First-principles data

Crystal; Symmetry; System; measured; Theory; Remark; Atomic volume [Å^3/atom]
Ti3ZrSe6Te2; P3m1, #156; -; -; rev-vdW-DF2; -; 23.7
CoCa3O; Pm-3m, #221; parallel spin alignment; -; optPBE-vdW; -; 21.4
Al3Co2W3; P-62m, #189; ε_biax = -2.4% in the (11-20) plane; -; MACE-MPA-0 (machine-learned potential); -; 14.0
Cr2Ti3C2N3; I4mm, #107; -; -; r²SCAN; -; 9.5
Mn2PbAl; P4/mmm; -; -; r²SCAN; doubtful; 18.6
GeI3F; Pnma; at 4.5 GPa; -; rVV10; -; 29.5
Sn3SeTe2; I4/mmm, #139; -; -; SevenNet-0 (machine-learned potential); -; 31.3
SiN2; Pa-3, #205; ε_biax = -2.4% in the (001) plane; -; PET-OMAD-S+D3(BJ) (machine-learned potential); -; 6.9
Co2VSi3; R3m, #160; -; -; PBEsol; -; 12.8
ScCsS2; P63/mmc, #194; under an applied pressure of 1 GPa; -; r²SCAN+SOC; -; 25.4
SnAlFe; I4mm, #107; -; -; PBEsol; -; 15.2
Al5Co2Ta; I4/mmm, #139; -; -; HSE06; -; 13.4
C4HN5; P21/c, #14; -; volume 12.52 Å³/atom (110 K, diffraction); PET-MAD-S 1.6+D3(BJ) (machine-learned potential); -; 12.6
Ga3CoTi4; P4/mmm, #123; -; -; HSE06; -; 14.8
Al3RuNb2; P63/mmc, #194; -; -; r²SCAN; -; 15.5
Ga2Ni4La3; C2/m, #12; -; volume 19.89 Å³/atom (diffraction); PBEsol; -; 18.9
Na3Ba3P2Bi; P-62m, #189; under an applied pressure of 3 GPa; -; vdW-DF3-opt2; -; 28.0
CrS; P63/mmc, #194; ε_biax = +2.4% in the (0001) plane; unstrained CrS (P63/mmc): volume 14.81 Å³/atom (diffraction); MACE-MPA-0 (machine-learned potential); -; 15.2
Hg5S3Se2; Cm, #8; +0.8% uniaxial strain parallel to [010]; -; Stillinger-Weber (force field); -; 26.3
PbCO3; Pmmn, #59; -; PbCO3 (Pnma): volume 13.54 Å³/atom (diffraction); r²SCAN+rVV10; -; 12.0
Ru7Mo6; R-3m, #166; -; -; r²SCAN; -; 14.9
Cu3MoS4; P-43m, #215; -; -; r²SCAN; -; 20.3
α-CdP2; -; ε_biax = -1% in the (100) plane; unstrained CdP2 (Pna21): volume 23.07 Å³/atom (diffraction); PET-MAD-S 1.6 (machine-learned potential); -; 23.1
MoTa2Ti; Immm, #71; -; -; r²SCAN; -; 17.2